First-principles data

optB88-vdW gives a neutral Ti monovacancy in Cu₄TiP₂As₂ (P4/mmm) (36 atoms/cell) a density of states within about 0.4 eV of the Fermi level of 0.393 states/eV per atom.

DFT (r2SCAN) gives a La-on-Ba substitution in BaAlSi (P6̄m2) (substitution level 1/8) a density of states within about 0.4 eV of the Fermi level of 0.436 states/eV per atom.

DFT (r2SCAN) predicts that orthorhombic palladium monosilicide has a density of states within about 0.4 eV of the Fermi level of 0.263 states/eV per atom.

DFT (r2SCAN) gives a Sb-on-Se substitution in WVS₃Se (P3m1) (substitution level 1/4) a density of states within about 0.4 eV of the Fermi level of 0.348 states/eV per atom.

DFT (PBEsol) gives Mg₄Ag₃Au (Im3̄m) (remark: doubtful) a density of states within about 0.4 eV of the Fermi level of 0.320 states/eV per atom.

DFT (LDA) gives AuCdSb (F-43m) (remark: doubtful) a density of states within about 0.4 eV of the Fermi level of 0.350 states/eV per atom.

DFT (r2SCAN) gives Hf₂CN (P4/mmm) a density of states within about 0.4 eV of the Fermi level of 0.209 states/eV per atom.

DFT (LDA) predicts that a Sb-on-Ru substitution in ruthenium oxide (I4₁/amd) (dopant: Sb, 10%) has a density of states within about 0.4 eV of the Fermi level of 0.619 states/eV per atom.

vdW-DF-cx gives an Al-on-Fe substitution (next to 2 Co, 4 Ni and 6 Pt) in Fe₃CoPt₅Ni₃ (P2/m) (dopant: Al, 16.7%) a density of states within about 0.4 eV of the Fermi level of 0.882 states/eV per atom, a spin polarisation near the Fermi level of -40.93 %, a net spin moment of the cell of 26.02 μB and a largest spin moment on one atom of 3.116 μB.

DFT (r2SCAN) gives face-centered cubic scandium a density of states within about 0.4 eV of the Fermi level of 1.798 states/eV per atom, a shear modulus (Hill average) of 18.88 GPa, a Young's modulus (Hill average) of 50.64 GPa, an elastic constant C11 of 62.01 GPa, an elastic constant C12 of 48.52 GPa and an elastic constant C44 of 36.44 GPa. In the lab, Sc (P63/mmc) shows a Young's modulus of 74.4 GPa (CRC handbook value). In the lab, Sc (hcp, P63/mmc) shows a shear modulus of 28.8 GPa (polycrystal).

DFT (PBEsol) predicts that LiMnAs (P4/nmm) has a density of states within about 0.4 eV of the Fermi level of 0.483 states/eV per atom, a spin polarisation near the Fermi level of 4.47 % and a largest spin moment on one atom of 1.665 μB. In experiments on LiMnAs (tetragonal, antiferromagnetic, P4/nmm), the ordered moment is 3.72 μB (for Mn, 1.6 K, neutron powder diffraction).

DFT (LDA) gives A7 elemental antimony a density of states within about 0.4 eV of the Fermi level of 0.246 states/eV per atom.

r2SCAN+rVV10 gives a neutral Ge-on-Si antisite in Si₂CGe (P4̄m2) (biaxially strained by -1% in the (001) plane (ordered-cell indices), supercell of 32 atoms) a density of states within about 0.4 eV of the Fermi level of 0.157 states/eV per atom.

rev-vdW-DF2 predicts that a Sb-on-Se substitution (next to 2 Ge and 1 Sn) in SnGeSe₄ (P2/m) (substitution level 1/16) has a density of states within about 0.4 eV of the Fermi level of 0.332 states/eV per atom.

DFT (PBE) gives the neutral In self-interstitial in In₃Cu₅O₄ (P2) (24 atoms/cell) (remark: doubtful: the average over energy may be far from the value at the Fermi level itself, and can even change the other way) a density of states within about 0.4 eV of the Fermi level of 0.205 states/eV per atom.

DFT (PBE) predicts that CaAg (R3̄m) has a density of states within about 0.4 eV of the Fermi level of 0.683 states/eV per atom, a shear modulus (Hill average) of 16.38 GPa, a Young's modulus (Hill average) of 42.72 GPa, an elastic constant C11 of 59.95 GPa, an elastic constant C12 of 25.51 GPa and an elastic constant C13 of 23.21 GPa.

rev-vdW-DF2 gives an I-on-Te substitution (next to 1 Hf and 2 Ta) in HfTaTe₄ (P2/m) (dopant: I, 6.25%) (remark: doubtful: the cells may differ in a second way, such as a distortion that only some of them made, so their differences needn't come from the stated change) a density of states within about 0.4 eV of the Fermi level of 0.528 states/eV per atom.

DFT (LDA) gives a neutral Hf vacancy (next to 6 Se) in HfSeTe (P3m1) (36-atom cell) a density of states within about 0.4 eV of the Fermi level of 0.401 states/eV per atom.

DFT (PBE) gives S substituting for N (next to 3 Mo and 3 Nb) in NbMo3C2N2 (P3m1) (under +1.2% of biaxial strain in the (0001) plane, 1 in 8) a density of states within about 0.4 eV of the Fermi level of 0.307 states/eV per atom.

BLYP predicts that a neutral V-on-Ta antisite (14-fold site) in Ta3V (P2/m) (under -0.8% of biaxial strain in the (001) plane ({211} on the underlying cubic axes), 32-atom cell) has a density of states within about 0.4 eV of the Fermi level of 1.415 states/eV per atom.

DFT (PBE) gives HfTi2N3 (Immm) a density of states within about 0.4 eV of the Fermi level of 0.402 states/eV per atom.

SCAN predicts that VWO₅ (Pm) has a density of states within about 0.4 eV of the Fermi level of 0.220 states/eV per atom, a spin polarisation near the Fermi level of 79.05 % and a largest spin moment on one atom of 0.911 μB.

DFT (PBE) predicts that PtAuIn4 (R-3m) has a density of states within about 0.4 eV of the Fermi level of 0.365 states/eV per atom.

DFT (PBEsol) gives Ti₅ZrN₆ (P3̄m1) a density of states within about 0.4 eV of the Fermi level of 0.399 states/eV per atom.